Experiment gives TiO2 (P42/mnm) a volume of 10.41 Å³/atom (diffraction). When titanium dioxide (TiO₂) (space group Pbcn, #60) is calculated with r2SCAN, the volume per atom is 10.3 Å^3/atom.
When NaCoTiO₄ (space group Pmmn, #59) is calculated with HSE06, the calculated energy band gap is 3.75 eV.